Pa3Mo3Ga8 (space group Immm, no. 71) was studied in r2SCAN, where its V/N equals 18.3 Å3/atom.
Within r2SCAN, LiCoNbSe4 (space group R3m, no. 160) is found to have a V/N of 19.0 Å3/atom.
Within r2SCAN, LuNiSi2 (space group Cmcm) is found to have a V/N of 15.4 Å3/atom.
Zr2Tc3Co (space group R-3m, no. 166) (spin-restricted) was studied in r2SCAN, where its V/N equals 16.1 Å3/atom.
LiNb2ReIn2 (space group P4/mmm, no. 123) was studied in PBEsol, where its V/N equals 17.6 Å3/atom.
SrHg3Pb (space group I4mm) was studied in r2SCAN, where its V/N equals 29.4 Å3/atom.
Within HSE06+D3, AgGe2P3 (space group Imm2, no. 44) is found to have a V/N of 20.1 Å3/atom.
Within r2SCAN, TeF4 (space group P212121) is found to have a V/N of 15.6 Å3/atom. Measurements on it find a volume of 16.07 Å³/atom (diffraction).
RbNbSeS2 (space group Cmc21, no. 36) was studied in r2SCAN, where its V/N equals 27.8 Å3/atom.
(NO2)BrF6 (space group P2/m, no. 10) was studied in r2SCAN+D4, where its V/N equals 13.0 Å3/atom.
Within r2SCAN, SrZnF4 (space group Cmc21, no. 36) is found to have a V/N of 13.7 Å3/atom. In the lab, SrZnF4 (I41/a) shows a volume of 14.42 Å³/atom (diffraction).
Ba4HgSn6 (space group P-6m2, no. 187) was studied in r2SCAN+rVV10, where its V/N equals 36.0 Å3/atom.
Within r2SCAN, LuPdGe (space group P-62m, no. 189) is found to have a V/N of 18.3 Å3/atom.
Within r2SCAN, PbTa2Se4 (space group Imm2, no. 44) is found to have a V/N of 24.5 Å3/atom.
Within r2SCAN, SrB2S4 (space group Cc, no. 9) is found to have a V/N of 22.3 Å3/atom. When SrB2S4 (R-3) is measured, the volume is 21.93 Å³/atom (diffraction).
Na2PbCl6 (space group P312, no. 149) was studied in r2SCAN+rVV10, where its V/N equals 26.3 Å3/atom.
Hg2ZrF6 (space group R3, no. 146) was studied in r2SCAN, where its V/N equals 17.7 Å3/atom.
Li2RhCu (space group R-3m) was studied in r2SCAN, where its V/N equals 12.9 Å3/atom.
Within r2SCAN, SrCd3Ga2 (space group P6/mmm, no. 191) is found to have a V/N of 23.7 Å3/atom.
Within r2SCAN+rVV10, Li2SO4·H2O (space group P21, no. 4) is found to have a V/N of 9.9 Å3/atom. Measurements on it find a volume of 10.33 Å³/atom (diffraction).
Within r2SCAN, TlNbO4 (space group C2/c) is found to have a V/N of 12.4 Å3/atom.
Within rev-vdW-DF2, InSnF3 (space group Cm) is found to have a V/N of 20.8 Å3/atom.
Within r2SCAN, LiPbSb2 (space group P-3m1, no. 164) is found to have a V/N of 26.5 Å3/atom.
Within HSE06, BaHgO2 (space group P-6m2) is found to have a V/N of 23.2 Å3/atom. Experiment gives BaHgO2 (P6322) a volume of 20.59 Å³/atom (diffraction).